Computed values

Au3AgZn4 in R-3m | PBEsol (remark: without LO-TO splitting) | top zone-centre optical mode: 164 cm^-1
SnAu in Pm-3m | HSE06 (remark: doubtful: it includes the strain energy of another functional's geometry) | formation energy from the elements: 0.05 eV atom⁻¹ [experiment: SnAu (P63/mmc): formation enthalpy = -30.5 kJ/mol, or -0.158 eV per atom (at 273 K, by metal solution calorimetry)]
Mg4VO5 in I4/m | SevenNet-l3i5 (machine-learned potential) (remark: not the ground state; without LO-TO splitting) | top zone-centre optical mode: 494 cm^-1
Ti3Sn in Pm-3m, Be at the Sn position, site fraction 1/8 | LDA | N(E) within ~0.4 eV of EF: 1.343 states/eV per atom
BaLaPt8B2 in P6/mmm, neutral Pt vacancy (6-fold site), 36-atom cell | r2SCAN | N(E) within ~0.4 eV of EF: 0.351 states/eV per atom
Mo3S5Te, Se at the S position (site 3 of 5) in a sheet, site fraction 1/15 | r²SCAN+D3(BJ) (remark: doubtful) | ionization potential (IP): 5.45 eV
hexagonal WSi2 in P6_222, Cu at the W position, site fraction 1/9 | HSE06 | substitution energy: 3.03 eV
NpSeO5 in P2_1/m, sheet, layer number N = 1 | r²SCAN+D3(BJ) | electron affinity: 5.79 eV
ordered Ga0.125Al0.875N in Fmm2, neutral Al monovacancy (site 2 of 4), supercell of 48 atoms | AM05 (remark: doubtful: the moment doesn't fit the electron count, so bands are partly filled on this k-mesh) | net spin magnetization integrated over the cell: 1.403 μ_B | maximum local spin moment: 0.218 μ_B
ordered La4Si0.5Ge0.5P2Se in P-1 | PBEsol | mean interatomic distance between silicon and its 6 nearest neighbouring atoms: 2.993 Å
Hf2Ti2SnS10, sheet | PBEsol | electron affinity: 5.66 eV
Cs2AgNbS4 in Fddd, (010) facet, 7.0 Å thick film | PBEsol | ionization potential (IP): 4.64 eV
VNiP in P-62m, neutral V-on-P antisite (9-fold site), 27-atom cell | PBEsol | N(E) within ~0.4 eV of EF: 0.977 states/eV per atom
CrB in Cmcm | r2SCAN | a-axis length: 2.906 Å | cell length b: 7.803 Å | lattice parameter c: 2.902 Å | D_calc: 6.339 g cm⁻³ | mean NN distance: 1.959 Å | mean interatomic distance between chromium and its 7 nearest neighbouring atoms: 2.177 Å [experiment: a = 2.969, b = 7.858, c = 2.932 Å (diffraction, on the paper's own axes), density = 6.1 g/cm³ (δ, orthorhombic)]
A15 Nb3Sn in Pm-3n, Ca at the Sn position, site fraction 1/8 | r2SCAN | N(E) within ~0.4 eV of EF: 1.042 states/eV per atom
Ta4W5 in I4/mmm, (101) facet, 9.1 Å thick film | HSE06 | electron work function: 3.96 eV
YWN3 in Ama2, (100) surface, 3.7 Å film | PBEsol | surface energy σ: 1.25 J m-2
KTlTe5 in Cm, Hg at the Tl position, site fraction 1/4 | HSE06 | computed energy gap between occupied and unoccupied states: 0.000 eV
Ca2N2I in C2/c, (010) facet, 4.1 Å thick film | r2SCAN | electron work function: 2.47 eV
Ag2HgGeSe2Te2 in Fmm2, (110) facet, 15.3 Å thick film | r2SCAN | surface energy σ: 0.23 J m-2
Ga6Te5Se, Hg at the Ga position (site 2 of 6) in a sheet, site fraction 1/18 | mBEEF | net spin magnetization integrated over the cell: 1 μ_B | maximum local spin moment: 0.113 μ_B
LaPt6Ga4 in P-6m2 | r2SCAN | N(E) within ~0.4 eV of EF: 0.394 states/eV per atom
AgAlTe2 in I-42d, In at the Ag position, site fraction 1/8 | PBEsol | substitution energy: 1.29 eV
FeSi2 in P4/mmm, (001) surface, 20.4 Å film | PBEsol | surface energy σ: 2.29 J m-2